Simulation summary

Calculations on the (100) surface of VPd7 [I4/mmm] (3.9 Å film) with r2SCAN yield a work function of 4.9 eV.
With r2SCAN, we obtain for BeCd4Se2S3 [C2] a bulk elastic modulus of 62 GPa.
With MACE-MPA-0 (machine-learned potential), we obtain for a neutral titanium-on-antimony antisite defect in tetragonal Ti2TaSb [No. 131] (relative to the pure elements, supercell of 32 atoms) a ΔEf of 1.3 eV.
With r²SCANh, we obtain for a neutral P-on-Co antisite in KH2CoPO5 [Pmn21] (40-atom cell) (remark: doubtful) a calculated largest spacing between adjacent energy levels near the Fermi level of 1.246 eV.
Calculations on aluminum-site cadmium in hexagonal YPd2Al3 [No. 191] (sublattice concentration 1/18) with HSE06 yield an electronic density of states near the Fermi level (within about 0.4 eV) of 0.355 states/eV per atom.
Calculations on the (110) surface of GaAl2P3 [C2221] (15.5 Å film) with PBEsol yield a surface energy σ of 1.6 J/m2.
Calculations on a neutral Hf vacancy in HfTi4C2N3 [R3m] (40-atom cell) with PBEsol yield an electronic density of states near the Fermi level (within about 0.4 eV) of 0.277 states/eV per atom.
Calculations on Ba3Fe3Si2NbO14 [P321] with PBEsol (remark: not the ground state) yield a largest on-site spin moment of 3.683 μ_B. Measurements on it find an ordered moment of 4.04 μB (for Fe, at 1.5 K, by neutron diffraction, on a powder).
Calculations on HgZn2S3 [P3m1] with Stillinger-Weber (force field) yield a bulk elastic modulus of 86 GPa.
Calculations on TiNbNi2Si4 [P4mm] with PBEsol yield a length of lattice vector a of 3.551 Å and a length of lattice vector c of 8.429 Å.
Calculations on the (1 0 0) face of orthorhombic CsGaBr4 (cesium tetrabromogallate) [No. 62] (18.2 Å slab) with r2SCAN yield an ionization potential (IP) of 6.7 eV.
With r²SCAN+rVV10+SOC, we obtain for a neutral copper-on-aluminum antisite defect in cubic IrCuAl2 [No. 225] (relative to the pure elements, supercell of 32 atoms) a ΔEf of 1.0 eV.
Calculations on A15 Cr3Pt [Pm-3n] with rev-vdW-DF2 yield an electronic density of states near the Fermi level (within about 0.4 eV) of 1.385 states/eV per atom.
With PET-MAD-S 1.6 (machine-learned potential), we obtain for rhombohedral BaMgAuAg [No. 160] a ΔEf of -0.5 eV atom⁻¹.
Calculations on In substituting for Sn in TiSnTaSe6 [P3m1] (1 in 4) with optB88-vdW yield an electronic density of states near the Fermi level (within about 0.4 eV) of 0.424 states/eV per atom.
With r2SCAN, we obtain for rhombohedral CoIr7Ge8 [No. 146] a volume per atom of 14 Å^3/atom.
With PBEsol, we obtain for the (0 1 0) face of orthorhombic TeO2 (tellurium dioxide) [No. 43] (10.6 Å slab) an electron affinity χ of 2.9 eV.
Calculations on vanadium-site molybdenum in cubic V2W [No. 227] (sublattice concentration 1/16) with r2SCAN yield a substitution energy E_sub of 0.6 eV.
With rVV10, we obtain for rhombohedral CoPt3Se6 [No. 148] (remark: doubtful: it includes the strain energy of another functional's geometry) a ΔEf of -0.2 eV atom⁻¹.
With r²SCAN+SOC, we obtain for orthorhombic WPt5 [No. 65] (remark: doubtful: it includes the strain energy of another functional's geometry) a ΔEf of -0.2 eV atom⁻¹.
With r²SCAN+D3(BJ), we obtain for the (1 0 0) face of orthorhombic LuBiO3 [No. 62] (6.1 Å slab) a surface energy σ of 1.1 J/m2.
Calculations on MnSiGe [Fmm2] with RPA@PBEsol (remark: doubtful: it includes the strain energy of another functional's geometry) yield an E_mix (ref. MnSi2 and MnGe2, both I4/mmm) of 30.88 meV per atom.
With SevenNet-l3i5 (machine-learned potential), we obtain for Sc6MgZnO2 [Fm-3m] a ΔEf of -1.4 eV atom⁻¹.
With HSE06, we obtain for the (11-20) face of rhombohedral MgScS2 [No. 166] (10.8 Å slab) an electronic density of states near the Fermi level (within about 0.2 eV) of 0.465 states/eV per atom.